DFT results

[r2SCAN] HfFeGe (No. 189) (remark: the magnetic order is undecided): maximum local magnetic moment = 2.30 μ_B, spontaneous magnetization = 0.13 T, magnitude of the spin polarization at the Fermi level = 17 %, energy gain of the FM state over the most stable alternative spin configuration = -72 meV per magnetic atom
[an independent-particle absorption spectrum (r2SCAN, shifted to HSE06's gap)] jeppeite (K₂Ti₆O₁₃), gap: HSE06, wavelength: 589, thickness: 500: calculated energy of the absorption threshold above the fundamental gap = 0.07 eV, real refractive index (589 nm) = 2.17, refractive-index anisotropy at 589 nm = 0.119
[r2SCAN] Ag3Sn (I4/mmm): heat of formation = 0.04 eV/atom; vs experiment: Ag3Sn (ε, Pmmn): formation enthalpy -16.7 kJ/mol, or -0.0433 eV/atom (298 K, nominal composition Ag0.744Sn0.256, tin solution calorimetry)
[Boltzmann equation in r2SCAN] Pb₈U₃Te₅O₃₂ (No. 2): Wigner coherence term as a fraction of the total lattice thermal conductivity at 300 K (r2SCAN, Boltzmann transport) = 29.82 %, lattice thermal conductivity anisotropy κ_max/κ_min at 300 K (r2SCAN) = 1.14, lattice thermal conductivity along the least conductive direction at 300 K (r2SCAN) = 1.48 W/m·K, mean phonon Γ/ω (r2SCAN, 300 K) = 2.9 %, average lattice thermal conductivity at 300 K from the Boltzmann transport equation with r2SCAN = 1.56 W/m·K
[HSE06] MgZn3O4 (Cm): calculated minimum direct band gap = 3.08 eV; vs experiment: MgZn3O4 (alloy, P63mc): band gap 3.83 eV (film, optical absorption)
[r2SCAN+U] Ni₂V₂O₇ (No. 14), (001) facet: E_surf = 0.86 J m-2
[r2SCAN] YPdAu₂ (No. 59): B0 = 126 GPa
[r2SCAN+U] scheelite-type BaMoO4 (I41/a), (101) surface: E_surf = 0.54 J m-2
[Boltzmann equation in the hybrid HSE06] MgCd4O5 (P-6m2) (remark: metallic, and in good metals electrons carry most of the heat; the lattice part leaves out scattering by electrons, so may be too high): off-diagonal share of the lattice thermal conductivity at 300 K in an HSE06 BTE calculation = 12.07 %, max/min LTC anisotropy at 300 K (DFT-HSE06 + BTE) = 1.62, HSE06-BTE phonon thermal conductivity at 300 K, minimised over all directions = 4.30 W/m·K, mean relative phonon linewidth at 300 K (BTE, HSE06) = 7.94 %, HSE06 lattice thermal conductivity κ_lat at 300 K, averaged over x, y and z = 5.19 W/m·K
[r2SCAN+U+rVV10] NaMn₃Br₈ (No. 12): maximum local magnetic moment = 4.49 μ_B, spontaneous magnetization = 0.50 T, magnitude of the spin polarization at the Fermi level = 100 %, energy gain of the FM state over the most stable alternative spin configuration = 4 meV per magnetic atom
[r2SCAN+DMFT at 600 K with a fixed double counting] FeCo3Ge (P213), double counting: fixed, bands: r2scan, kelvin: 600, wavelength: 5000: paramagnetic gap from the DMFT optics calculation = 0.0 eV, R(5000 nm) from DMFT = 86 %, DMFT absorption coefficient at 5000 nm = 31.7 per μm, DMFT optical conductivity integrated up to 0.5 eV, normalized to the band-structure value = 88 %, share of incident solar energy absorbed by a flat surface in DMFT = 35.2 %, DMFT luminous transmittance of a 10 nm thick metallic film = 25 %
[HSE06] Rb2NaCuF6 (Fm-3m), temperature: 300 (remark: without scattering by spins): κL along the highest-κL direction (BTE, HSE06, 300 K) = 2.00 W/m·K, mean lattice contribution to the thermal conductivity at 300 K with all elements monoisotopic (Boltzmann equation, HSE06) = 2.01 W/m·K, lattice thermal conductivity along the a axis at 300 K from the Boltzmann transport equation with HSE06 = 2.00 W/m·K, bb component of the lattice thermal conductivity tensor at 300 K (BTE with HSE06 force constants) = 2.00 W/m·K, HSE06 lattice thermal conductivity κ_lat in the c direction at 300 K from the phonon Boltzmann equation = 2.00 W/m·K
[r2SCAN] Ba₄SI₃ (No. 166): density ρ = 5.01 g cm⁻³, formation energy with respect to competing phases = 22 meV/atom, E_coh = 3.63 eV/atom, D(EF) = 0.56 per eV per atom
[r2SCAN] ZrNb₄C₄ (No. 87): average volume per atom = 12.8 Å³ per atom
[r2SCAN+rVV10, Reuss's bound at 300 K] Cu2MgSiS4 (Pmn21): KR (300 K, r2SCAN+rVV10) = 79.5 GPa
[Boltzmann equation in the hybrid HSE06] LaEuAlO₄ (No. 107), temperature: 300 (remark: without scattering by spins): mean phonon thermal conductivity at 300 K from Boltzmann transport with the HSE06 hybrid functional = 8.89 W/m·K, phonon thermal conductivity κph at 300 K in the direction of poorest heat conduction, calculated with HSE06 = 7.60 W/m·K, HSE06 anisotropy ratio (max/min) of the lattice thermal conductivity at 300 K = 1.26
[r2SCAN] B2 RuAl (Pm-3m): rms Fermi velocity = 6.50 10⁵ m/s, Drude plasma frequency for E ∥ a = 8.03 eV, plasma frequency ωp along b = 8.03 eV, Drude plasma frequency for E ∥ c = 8.03 eV
[r2SCAN] SmPdGa (No. 62), (210) facet: E_surf = 1.18 J m-2
[Meep, on r2SCAN+U with the gap of HSE06] FeGeO₃ clinopyroxene (No. 15): wire-grid polarizer extinction ratio at 193 nm = 14.2 dB, WGP transmittance at 193 nm = 46 %
[r2SCANh] MgBe₂As₂ (No. 164): static dielectric constant = 17.5
[r2SCAN] ScNb₂O₆ (No. 14): B0 = 187 GPa
[r2SCAN+U+rVV10] Mg₂VBr₆ (No. 12): average volume per atom = 26.3 Å³ per atom
[r2SCAN+rVV10] Zn₂As₂O₇ (No. 15): B0 = 79 GPa
[r2SCAN+U] NiV3O8 (P1): calculated energy band gap = 0.82 eV
[HSE06] AgHg₂AlS₄ (No. 121): heat of formation = -0.57 eV/atom
[r2SCAN] AlGeO₃ (No. 148): magnetization M = 0.00 μ_B/atom
[DD-RSH-CAM with spin-orbit coupling] LaAl₃Br₁₂ (No. 152): calculated DD-RSH-CAM direct–fundamental gap difference Eg,dir − Eg = 0.00 eV
[r2SCAN] GeIrO₄ (No. 65): heat of formation = -1.28 eV/atom
[r2SCAN] Mg2In2Te5 (P-3m1): ε∞ (r2SCAN) = 8.05
[an optimally tuned hybrid] orthorhombic MgSiN2 (Pna21): calculated energy band gap = 6.39 eV; vs experiment: band gap 5.6 eV (wurtzite-type superstructure, orthorhombic, powder, X-ray absorption and emission spectroscopy)
[HSE06] SnGeTe2 (R3m): calculated minimum direct band gap = 0.76 eV
[PBEsol] LaY₃S₆ (No. 11), temperature: 300: lattice thermal conductivity κl parallel to c at T = 300 K from Boltzmann transport calculations with the PBEsol functional = 3.48 W/m·K